Calculated properties

GeSi2C2Sn in #156 / PBE / volume per atom 15.8 Å³ per atom
YInO3 in #155 / PBEsol / volume per atom 13.6 Å³ per atom [measured: YInO3 (P63cm): volume = 13.86 Å³/atom (diffraction)]